WC predicts that tetragonal LaPb<sub>2</sub>TaO<sub>6</sub> (P4/mmm) has a volume of 16.0 Å3/atom. GGA-PBEsol gives alpha-Ti (P6<sub>3</sub>/mmc) an ab-plane ρ × λ of 12.36 10⁻¹⁶ Ω m² and a ρ<sub>0λ</sub> along c of 9.832 10⁻¹⁶ Ω m². GGA-PBEsol predicts that C15 NaPt<sub>2</sub> (under 2.5 GPa pressure) has a calculated density of 13.36 g cm⁻³, a mean NN distance of 2.779 Å and a mean distance d<sub>avg</sub> of the 6 nearest atoms from the Pt site of 2.628 Å. PET-OMat-S (machine-learned potential) predicts that Zr2RuPtNi2Si4 (C222) has a volume of 14.8 Å3/atom. PBE+D3(BJ) gives trigonal Al<sub>2</sub>NAs (P3m1) (remark: doubtful: it relaxed to a cell whose proportions differ from the given one's by over 8%) a DOS within ~0.4 eV of E<sub>F</sub> of 0.333 states/eV per atom. CHGNet 0.3.0 (machine-learned potential) predicts that tetragonal PbVO<sub>3</sub> (P4mm) (remark: doubtful: it relaxed to a cell whose proportions differ from the given one's by over 8%) has a volume of 14.8 Å3/atom. Measurements on PbVO3 (P4mm) find a volume of 13.53 Å³/atom (300 K, diffraction). GGA-PBEsol predicts that Ca6PAsCl6 (P4/mmm) (remark: without LO-TO splitting) has an ω<sub>max</sub>(Γ) of 295 cm⁻¹. DFT-LDA predicts that Y2TaNbO8 (C2) (-2.25% biaxial strain in the (100) plane) (remark: doubtful) has a m<sub>h</sub>* (harmonic average over directions) of 2.086 m_e. PET-OMat-S (machine-learned potential) gives monoclinic Zr<sub>2</sub>NbWC<sub>4</sub> (C2/m) (-2.4% uniaxial deformation along [100]) an energy relative to the unstrained structure of 8.062 meV/atom and a uniaxial tensile stress (negative in compression) of -8.959 GPa. MACE-MPA-0 (machine-learned potential) predicts that orthorhombic GaIn<sub>2</sub>As<sub>3</sub> (Cmcm) (under 6 GPa pressure) has a volume of 20.5 Å3/atom. GGA-PBE predicts that an ultrathin sheet of ZrMoS<sub>4</sub> (both in-plane lattice constants changed by +0.5%) has an energy relative to the unstrained structure of 0.755 meV/atom and a mean in-plane stress (σ<sub>xx</sub> + σ<sub>yy</sub>)/2 (negative in compression) of 0.619 N/m. rev-vdW-DF2 predicts that rhombohedral SnIn<sub>2</sub>Te<sub>4</sub> (R-3m) has an E<sub>f</sub> of -0.26 eV atom⁻¹. RPBE predicts that cubic perovskite KZnF<sub>3</sub> (Pm-3m) (remark: doubtful) has a m<sub>h</sub>* (harmonic average over directions) of 1.429 m_e. GGA-PBE predicts that trigonal PbSnMoO<sub>6</sub> (P312) has an E<sub>f</sub> of -1.63 eV atom⁻¹. r²SCAN gives Y2GeSiO7 (Cm) (+3% uniaxial strain along [001]) an energy relative to the unstrained structure of 4.290 meV/atom and a uniaxial tensile stress (negative in compression) of 3.587 GPa. PBE+D3(BJ) predicts that GaAl2BN4 (Cm) (remark: without LO-TO splitting) has an ω<sub>max</sub>(Γ) of 904 cm⁻¹.